{"formula": "NaCu4Te3", "sg": "P-6m2", "xc": "r²SCAN", "cell volume per atom [Å³/atom]": 22}
{"formula": "Pt5HgP", "sg": "P4/mmm", "xc": "r²SCAN", "cell volume per atom [Å³/atom]": 16}
{"formula": "Ni3Mn2TeO8", "sg": "R-3m", "xc": "HSE06", "bandgap calculated with the HSE06 hybrid functional [eV]": 2.09}
{"formula": "In3Hf4Ta3O20", "sg": "P-1", "xc": "r2SCANh", "E_form [eV atom⁻¹]": -3.1}
{"formula": "Cs3Co4O8", "sg": "P2", "xc": "r2SCAN+U", "theoretical density [g/cm³]": 4.47, "decomposition energy (negative if stable) [meV/atom]": 60}
{"formula": "N2S3O", "sg": "Cc", "xc": "r2SCAN+D4", "cell volume per atom [Å³/atom]": 18}
{"formula": "Ba2GeSe4", "sg": "P21/m", "xc": "HSE06", "theoretical direct band gap [eV]": 2.35}
{"formula": "SrGe3O6", "sg": "P-31c", "xc": "r²SCAN", "cell volume per atom [Å³/atom]": 13}
{"formula": "MnTaO3F", "sg": "P21", "xc": "a test of r2SCAN+U's magnetic order (no splitting calculated)", "HSE06 mean altermagnetic band splitting [eV]": 0.000}
{"formula": "Ni6SnS2", "sg": "I4mm", "xc": "r²SCAN", "theoretical density [g/cm³]": 7.56, "decomposition energy (negative if stable) [meV/atom]": 41, "energy of cohesion [eV atom⁻¹]": 4.38, "density of states at the Fermi level [per eV per atom]": 0.59, "experiment": "Ni6SnS2 (butianite, tetragonal, I4/mmm): density = 7.353 g/cm³ (X-ray density)"}
{"formula": "palladium ditelluride (PdTe2)", "sg": "P-3m1", "xc": "PBE", "E_form [eV atom⁻¹]": -0.3, "experiment": "formation enthalpy = -75.75 kJ/mol (298.15 K, solution calorimetry)"}
{"formula": "MnScO3", "sg": "P21/c", "xc": "r2SCAN+U+rVV10", "theoretical Eg [eV]": 1.0}
{"formula": "Ca2CrSbO6", "sg": "P21/c", "xc": "r²SCAN", "cell volume per atom [Å³/atom]": 11}
{"formula": "Pd4Pt3Cu4", "sg": "R-3m", "xc": "r²SCAN", "remark": "the magnetic order is undecided", "largest local moment [μ_B]": 0.37, "μ0M [T]": 0.09, "absolute value of the spin polarization at EF [%]": 40, "E(lowest non-FM order) − E(FM) [meV per magnetic atom]": 0.0}
{"formula": "ReBe16B6", "sg": "Fd-3m", "xc": "PBEsol", "theoretical Eg [eV]": 0.0}
{"formula": "HeSiO2", "sg": "I-42d", "xc": "PBE0", "magnetic moment per atom [μB per atom]": 0.0}
{"formula": "NaB3O5", "sg": "Cc", "xc": "r²SCAN", "shear modulus [GPa]": 26, "E [GPa]": 68}
{"formula": "BaSb2O4", "sg": "C2221", "xc": "r2SCAN+rVV10", "magnetic moment per atom [μB per atom]": 0.0}
{"formula": "RbMnF4", "sg": "Pbam", "case": "transition: Curie", "xc": "r2SCAN+U fit to orders, Monte Carlo", "TC (energy-mapping method) [K]": 60}
{"formula": "BaWO4", "sg": "P4/nbm", "xc": "PBEsol, harmonic", "lowest non-acoustic phonon frequency at Γ using the PBEsol functional (negative values denote imaginary modes) [cm⁻¹]": 50, "PBEsol maximum zone-center phonon frequency without the nonanalytic term [cm⁻¹]": 909, "PBEsol-calculated frequency of the lowest-lying cell-doubling phonon (negative for an unstable mode) [cm⁻¹]": -25, "PBEsol frequency of the most unstable phonon mode (negative, or 0 if no mode is unstable) [cm⁻¹]": -25, "maximum phonon frequency (PBEsol) [cm⁻¹]": 912, "experiment": "BaWO4 (scheelite, I41/a): highest zone-centre phonon = 926 cm⁻¹ (single crystal, 300 K, Raman scattering)"}
{"formula": "BaVSi2O7", "sg": "I4/m", "xc": "r2SCAN+U", "theoretical density [g/cm³]": 4.14, "experiment": "BaVSi2O7 (suzukiite): density = 4 g/cm³"}
{"formula": "La6Mn4P4O7", "sg": "P-4m2", "xc": "HSE06", "cell volume per atom [Å³/atom]": 19}
{"formula": "ordered TiSe0.5S1.5", "sg": "Pm", "xc": "r2SCAN+rVV10", "theoretical Eg [eV]": 0.0}
{"formula": "lithium tungstate (Li2WO4)", "sg": "Fd-3m", "xc": "r2SCANh", "magnetic moment per atom [μB per atom]": 0.0}